{"formula": "LiNiPdSb", "sg": "No. 129", "xc": "r²SCAN", "logarithmic average phonon frequency ω_log in r2SCAN [meV]": 8.8, "intrinsic London penetration depth calculated with r²SCAN [nm]": 42, "ξ_clean (r²SCAN) [nm]": 492, "superconducting gap variation over the Fermi surface (r2SCAN) [%]": 76, "λ⟨ω²⟩ (r2SCAN) [meV²]": 98}
{"formula": "TbNi2Al3", "sg": "P6/mmm", "xc": "r²SCAN", "compression modulus [GPa]": 124}
{"formula": "TaNbGeSi3", "sg": "P4mm", "case": "(101) surface", "xc": "r²SCAN", "specific surface energy [J/m^2]": 1.99}
{"formula": "delafossite CuGaO2", "sg": "R-3m", "xc": "HSE", "ω_max(Γ) in HSE06 without LO-TO splitting [cm⁻¹]": 729, "IR intensity of the strongest mode (HSE06) [km/mol per formula unit]": 1385, "total IR intensity per unit volume (HSE06) [km/mol per Å³]": 47.57, "relative contribution of the most intense peak to the total infrared intensity at the HSE06 level [%]": 66, "frequency ω of the mode with the highest IR intensity at the HSE06 level [cm⁻¹]": 379, "lab value": "highest zone-centre phonon 729 cm⁻¹ (rhombohedral delafossite, Raman spectroscopy)"}
{"formula": "Nb3Sb2Te5", "sg": "I-43m", "xc": "r2SCAN+rVV10", "net magnetic moment μ [μ_B/atom]": 0.00}
{"formula": "In2GaAlSiTe4", "sg": "No. 1", "xc": "r²SCAN", "volume [Å³ per atom]": 32.0}
{"formula": "AgSbTe2", "sg": "No. 227", "xc": "r²SCAN", "crystal density [g/cm³]": 7.09, "energy relative to the most stable decomposition products [meV per atom]": 19, "E_coh [eV/atom]": 2.59, "N(EF) [per eV per atom]": 0.18, "lab value": "AgSbTe2 (Fm-3m): density 7.12 g/cm³ (composition possibly Ag19Sb29Te52)"}
{"formula": "Be2GeSiN4", "sg": "I-4", "xc": "r²SCAN", "crystal density [g/cm³]": 4.15, "energy relative to the most stable decomposition products [meV per atom]": 7, "E_coh [eV/atom]": 5.49}
{"formula": "K4HgNiO4", "sg": "I41/amd", "xc": "r2SCAN+U", "crystal density [g/cm³]": 3.91, "energy relative to the most stable decomposition products [meV per atom]": -1}
{"formula": "TiP2O7", "sg": "No. 43", "xc": "HSE", "calculated bandgap [eV]": 5.67}
{"formula": "TaS3", "sg": "P21/m", "xc": "r2SCAN+rVV10", "degree of current spin polarization (negative when minority-spin dominated) [%]": 0.00, "RMS Fermi velocity vF,rms [10⁵ m/s]": 9.32, "smallest principal plasma frequency [eV]": 1.30, "resistivity scaling figure of merit ρ0 × λ [10⁻¹⁶ Ω m²]": 19.4, "ρ × λ (best axis) [10⁻¹⁶ Ω m²]": 9.2, "product of bulk resistivity and mean free path along the least favourable axis [10⁻¹⁶ Ω m²]": 128.9}
{"formula": "SiSF8", "sg": "No. 146", "xc": "HSE", "calculated smallest valence-to-conduction band separation at the same k-point [eV]": 7.63}